| crystal | symmetry | system | theory | remark | result | experiment |
|---|---|---|---|---|---|---|
| MnTe | P63/mmc | biaxially strained by -2% in the (0001) plane | MACE-MPA-0 (machine-learned potential) | - | volume 23.6 Å³/atom | unstrained MnTe (P63/mmc): volume 25.20 Å³/atom (diffraction) |
| NaRuO3 | R-3c | - | HSE06 | not the ground state; doubtful | largest spin moment on one atom 1.995 μB | - |
| CdGe2Br6 | C2/m | - | Hartree-Fock | - | median energy of the optical transitions 12.28 eV | - |
| ZnPb4SeTe4 | Imm2 | - | PBEsol | doubtful: the gap is so narrow that the bands may be inverted | hole mass (harmonic mean over directions) 0.458 m_e | - |